Calculated properties

Nb2BiO6F [Imma, orthorhombic] by G0W0@r2SCAN => bandgap calculated with G0W0 3.53 eV
RbNa(OH)2 [I4/mcm] by G0W0@r2SCAN => bandgap calculated with G0W0 7.20 eV
GaCdAsS [R3m, rhombohedral] by G0W0@r2SCAN => bandgap calculated with G0W0 1.65 eV
Sr6CdZrB6O18 [R-3, rhombohedral] by G0W0@r2SCAN => bandgap calculated with G0W0 7.01 eV
CaSeO3 [P21/c] by G0W0@r2SCAN => bandgap calculated with G0W0 7.07 eV
HgCd4Te5 [R3m] by G0W0@r2SCAN => bandgap calculated with G0W0 1.10 eV [experiment: HgCd4Te5 (alloy, F-43m): band gap 1.05 eV (300 K, optical transmission)]
SiSe2 [Fdd2, orthorhombic] by G0W0@r2SCAN => bandgap calculated with G0W0 3.83 eV [experiment: SiSe2 (phase not stated): band gap 2.4 eV]
cubic PbHfO3 [Pm-3m] by G0W0@r2SCAN => bandgap calculated with G0W0 3.73 eV [experiment: PbHfO3 (perovskite, Pbam): band gap 3.4 eV (optical measurement)]